Simulation summary

FeSrCO2 (space group P4/mmm), AFM, alternating (110) planes | MS2 | magnetic moment 0.00 μB per atom
TaSbO5 (space group Pmc2_1) | r²SCAN (remark: doubtful) | calculated band gap 1.95 eV
SnZrPb2O6 (space group P4mm) | revTPSS | hole mass (harmonic mean over directions) 0.647 m_e
B2 LuMg (space group Pm-3m) | PBEsol | volume 24.7 Å³ per atom; vs observed: volume = 25.33 Å³/atom (diffraction)
Cd3MgTe4 (space group Cm), ε_biax = +2.4% in the (010) plane, all other strains zero | PBE+D3(BJ) | calculated smallest direct gap 0.933 eV
In2Al3P5 (space group Imm2), +1% biaxial strain in the (100) plane | PBEsol | energy relative to the unstrained cell 2.146 meV/atom | mean in-plane stress, positive in tension 1.534 GPa
GaS (space group R-3m), +1.2% biaxial strain parallel to (0001) | PBE+D3(BJ) | lattice constant a 3.660 Å | lattice constant c 22.92 Å | density 3.814 g/cm³ | mean distance to the nearest neighbour 2.369 Å | shortest distance from Ga to its first shell of neighbours 2.369 Å | longest distance from Ga to its first shell of neighbours 2.450 Å; vs observed: unstrained GaS (3-layer polytype, R-3m): a = 3.605, c = 23.45 Å (powder X-ray diffraction); unstrained GaS (hexagonal, P63/mmc): density = 3.75 g/cm³
AlGaN2 (space group Cm), ε_biax = +2% in the (100) plane, all other strains zero | PBEsol | mean distance to the nearest neighbour 1.929 Å | shortest distance from N to its first shell of neighbours 1.907 Å | longest distance from N to its first shell of neighbours 1.985 Å
O3-CoNaO2, uniaxial [1-100] strain of +3% | PBEsol (remark: without LO-TO splitting) | highest zone-center phonon 567 cm⁻¹; vs observed: unstrained CoNaO2 (R-3m): highest zone-centre phonon = 586 cm⁻¹ (powder, Raman scattering)
Sr2MnVO6 (space group Pmm2), on the lattice of Ba2MnVO6 | PBE | magnetic moment 0.36 μB per atom
ScY2LaO6 (space group R3), uniaxial [11-20] strain of +1% | PBE | volume 14.5 Å³ per atom
NaHgP (space group P63mc) | BLYP (remark: without LO-TO splitting) | highest zone-center phonon 207 cm⁻¹
Ga2In2SSe3 (space group P3m1) | MACE-MPA-0+D3(BJ) (machine-learned potential) | bulk modulus 22 GPa
Mg2BrCl3 (space group P-1) | r²SCAN (remark: doubtful: it includes the strain energy of another functional's geometry) | formation energy -2.07 eV per atom
Al2PAs (space group P3m1), under an applied pressure of 2 GPa | PBE | calculated smallest direct gap 1.837 eV
Fe3Au (space group Pm-3m) | LDA (remark: doubtful) | mean Fermi velocity 3.035 10⁵ m/s
Zn5Se4Te (space group I-4m2), [110]–[001] shear strain: +1.5% | AM05 | hole mass (harmonic mean over directions) 0.246 m_e
MoTaC2 (space group P4/mmm), under uniaxial strain of +2% in the [110] direction, other dimensions fixed | r2SCAN+D3(BJ) | density of states within about 0.2 eV of the Fermi level 0.452 states/eV per atom | energy relative to the unstrained cell 9.006 meV/atom | uniaxial stress, positive in tension 13.23 GPa
rutile HfO2, uniaxial [110] strain of +2% | PBEsol | hole mass (harmonic mean over directions) 2.041 m_e | energy relative to the unstrained cell 5.828 meV/atom | uniaxial stress, positive in tension 7.784 GPa
MoZrN2 (space group P-3m1), -4.5% biaxial strain parallel to (0001) | PET-OMAD-S (machine-learned potential) | energy relative to the unstrained cell 78.68 meV/atom | mean in-plane stress, positive in tension -29.54 GPa
Nb2Ta2TiN5 (space group R3m), under an applied pressure of 12 GPa | revPBE | density of states within about 0.2 eV of the Fermi level 0.437 states/eV per atom
Ru2P (space group Fm-3m) | PBEsol (remark: without LO-TO splitting) | highest zone-center phonon 372 cm⁻¹
AlGaAs2 (space group P3m1), ε_biax = +2% in the (0001) plane, all other strains zero | SevenNet-0+D3(BJ) (machine-learned potential) | lowest optical phonon at the zone centre (negative if imaginary) 73.60 cm⁻¹
MoSe2, 2D sheet, isotropic in-plane strain of -1.5% | GFN1-xTB (tight binding) | energy relative to the unstrained cell 4.837 meV/atom | mean in-plane stress, positive in tension -1.600 N/m